Simulation summary

Formula; Space group; measured; Theory; Atomic volume [A^3/atom]
fluorite-type PtGa2; -; volume 17.21 Å³/atom (diffraction); r2SCAN; 17.4
AlNCl4; C2/m, no. 12; -; rev-vdW-DF2; 24.0
CsCl2F7; C2/m, no. 12; -; HSE06; 24.0
LuRhSn; P-62m; -; r2SCAN; 20.1
Tc2BH; P6_3/mmc, no. 194; -; r2SCAN; 9.2
lithium aluminum oxide; P4/nmm, no. 129; LiAlO2 (P41212): volume 10.43 Å³/atom (345 K, diffraction); r2SCAN+rVV10; 10.1
NaMgSb; Pnma, no. 62; NaMgSb (P4/nmm): volume 27.57 Å³/atom (diffraction); HSE06; 26.3
SrSnBi2; P4/mmm; -; r2SCAN+rVV10; 30.6
CsAg3S8; R-3m, no. 166; -; r2SCAN; 28.4
NbZn2Al; P4/mmm, no. 123; -; r2SCAN; 15.0
sodium hexafluoroantimonate(V); R-3, no. 148; NaSbF6 (Fm-3m): volume 17.13 Å³/atom (diffraction); r2SCAN; 15.2
SrHg2GeF6; Fm-3m; -; r2SCAN; 16.9
CuZnGa; F-43m, no. 216; -; r2SCAN; 15.5
Na2CaTiS4; P2, no. 3; -; r2SCAN; 20.9
half-Heusler ZrIrAs; -; -; r2SCAN; 19.1
GeSbTe2; R-3m, no. 166; -; r2SCAN; 28.6
barium pyroborate; P-1, no. 2; -; r2SCAN+rVV10; 15.3
Li4ZrPt3Au2; P4/mmm; -; r2SCAN; 15.2
AgAlGeSe4; I-4, no. 82; -; r2SCAN; 26.1
NaHgSb; F-43m; -; r2SCAN; 27.9
potassium metathioborate; R-3c, no. 167; volume 24.41 Å³/atom (diffraction); r2SCAN+rVV10; 24.0
CaY2Co2; R-3m, no. 166; -; PBEsol; 25.4
LiTiN3; R-3m, no. 166; -; r2SCAN+D4; 9.6
PbAl3Te4; P-3m1, no. 164; -; r2SCAN+rVV10; 33.1
Y4GaGe2; I-42d, no. 122; -; r2SCAN; 24.9
K2Pb2Si2O7; P-3m1; -; r2SCAN; 16.3
Li4CaSn4Te7; P21/m; -; r2SCAN+rVV10; 28.5
Li2RuSi; I4/mmm, no. 139; -; PBEsol; 13.1
Fr2NaAlI6; Fm-3m, no. 225; -; r2SCAN+rVV10; 40.6
TiMoP; P-62m; -; r2SCAN; 14.3
titanium monotelluride; P-6m2, no. 187; TiTe (P63/mmc): volume 20.34 Å³/atom (diffraction); r2SCAN; 21.2
silver(I) iodide; Pc, no. 7; AgI (P6mm): volume 34.45 Å³/atom (diffraction); r2SCAN+D4; 33.7